Calculated properties

CdB₂GeO₆ (R3̄, no. 148), at the lattice parameters of MgB₂GeO₆ by LDA -> calculated band gap Eg 4.64 eV
ZnO (P42/mnm), +1.6% uniaxial strain along [001] by GW (G0W0@PBEsol) -> calculated band gap Eg 2.23 eV; vs experimental value: unstrained ZnO (P63mc): band gap 3.2 eV (bulk)
Al₅Cu₄Ru (P4/m, no. 83) by PBEsol -> calculated band gap Eg 0.00 eV
WPt3 (Pm-3m) by rev-vdW-DF2 -> calculated band gap Eg 0.00 eV
high-pressure rhombohedral KO₃Cl by MGGAC -> calculated band gap Eg 6.14 eV; vs experimental value: KO3Cl (P21/m): band gap 8.0 eV (reflection and photoemission yield spectra)
AlIrNiTi (F4̄3m, no. 216), under 8 GPa pressure by BEEF-vdW -> calculated band gap Eg 0.00 eV
Au₃Sr₂Si (R3̄m, no. 166) by HSE06 -> calculated band gap Eg 0.00 eV
YLaMg₄ (F4̄3m, no. 216), biaxially strained by -4.5% in the (110) plane by vdW-DF-C09 -> calculated band gap Eg 0.00 eV
PdMn8 (I4/mmm) by HSE06 -> calculated band gap Eg 0.00 eV
TiSi4C5 (P3m1) by HSE06 -> calculated band gap Eg 1.84 eV
ordered CdS₀.₈Se₀.₂ (I4̄, no. 82) by PBEsol -> calculated band gap Eg 0.89 eV
Zr2Nb2CN (P3m1) by PBEsol -> calculated band gap Eg 0.00 eV
BiSb₃Se₄Te₂ (Cm, no. 8) by rVV10 -> calculated band gap Eg 0.24 eV
AgCuGe₄P₆ (Cm, no. 8) by HSE06 (remark: doubtful) -> calculated band gap Eg 0.28 eV
Zn6S5Se (R3m) by DD-PBE0 -> calculated band gap Eg 2.91 eV
CaSnO3 (R-3), +1% biaxial strain in the (0001) plane by HSE06 -> calculated band gap Eg 4.64 eV; vs experimental value: unstrained CaSnO3 (R-3): band gap 4.4 eV (powder, optical absorption)
Zr₂PbCaO₆ (Imm2, no. 44) by HSE06 -> calculated band gap Eg 4.41 eV
alpha-cristobalite GeO2 (P41212), +1% biaxial strain in the (110) plane by PBE0 -> calculated band gap Eg 6.20 eV; vs experimental value: unstrained GeO2 (rutile, P42/mnm): band gap 4.6 eV (single crystal, spectroscopic ellipsometry)
AuPO₄ (C2/c, no. 15) by HSE06 -> calculated band gap Eg 3.53 eV
AgTeF₆ (Fm3̄m, no. 225), biaxially strained by +1.6% in the (111) plane by MS-B86bl -> calculated band gap Eg 0.00 eV
BiCaSe₃ (C2/m, no. 12) by HSE06 -> calculated band gap Eg 1.68 eV
ordered Cs₀.₅K₀.₅NaS (P4mm, no. 99) by DD-RSH-CAM -> calculated band gap Eg 4.25 eV
GaPtMg₂O₆ (R3, no. 146) by r2SCAN -> calculated band gap Eg 0.00 eV
PbSeS (Ima2) by TPSS -> calculated band gap Eg 0.00 eV